HSE06@PBE run on (100) Cs2PdI6 surface [I4/mmm], slab thickness = 13.3 Å finished: ionization potential = 6.55 eV
HSEsol run on W2Mo2S5Se3, I at the Se position (I_Se) (site 2 of 3) in a sheet, 11.1% I doping (remark: doubtful) finished: ionization potential = 4.69 eV
r²SCAN+D3(BJ) run on (100) BaLi2GeS4 surface [I-42m], slab thickness = 13.4 Å finished: ionization potential = 6.35 eV
PBEsol+D3(BJ) run on (010) GeSiO4 surface [Cmmm], slab thickness = 6.1 Å finished: ionization potential = 7.98 eV
HSE06@PBE run on In3Se2S [Cm], ultrathin sheet, 1-layer slab finished: ionization potential = 6.56 eV
LDA run on α-GeSe, ultrathin sheet, 1-layer slab finished: ionization potential = 4.79 eV; vs experiment: GeSe (orthorhombic layered, Pnma): ionisation energy 5.48 eV (XPS)
TPSS run on (10-10) BaCl2 surface [P-62m], slab thickness = 20.8 Å finished: ionization potential = 6.90 eV
LDA run on (001) B-Ta2O5 surface, slab thickness = 13.4 Å finished: ionization potential = 8.67 eV
PBE run on (11-20) NaYS2 surface [R-3m], slab thickness = 4.0 Å finished: ionization potential = 5.64 eV
RPBE run on (010) HfZrO4 surface [Pc], slab thickness = 5.3 Å finished: ionization potential = 7.04 eV
PBEsol run on (11-20) MgZnO2 surface [R-3m], slab thickness = 9.0 Å finished: ionization potential = 4.86 eV
PBEsol run on (001) SnGeO4 surface [P21/c], slab thickness = 4.9 Å finished: ionization potential = 7.39 eV
HSE06@PBE run on (001) alpha-cristobalite SiO2 surface [P41212], slab thickness = 10.3 Å finished: ionization potential = 9.29 eV; vs experiment: SiO2 (amorphous): ionisation energy 9.4 eV
PBE+D3(BJ) run on In3GaTe4 [Pm], ultrathin sheet, 3 monolayers (remark: doubtful) finished: ionization potential = 4.90 eV
WC run on HfTiO4, thin (001)-oriented layer, with a thickness of about 7 Å, orientation given in the ordered crystal's own axes finished: ionization potential = 7.07 eV
PBEsol run on (100) Ga2AlP2As surface [I-4m2], slab thickness = 3.9 Å finished: ionization potential = 5.46 eV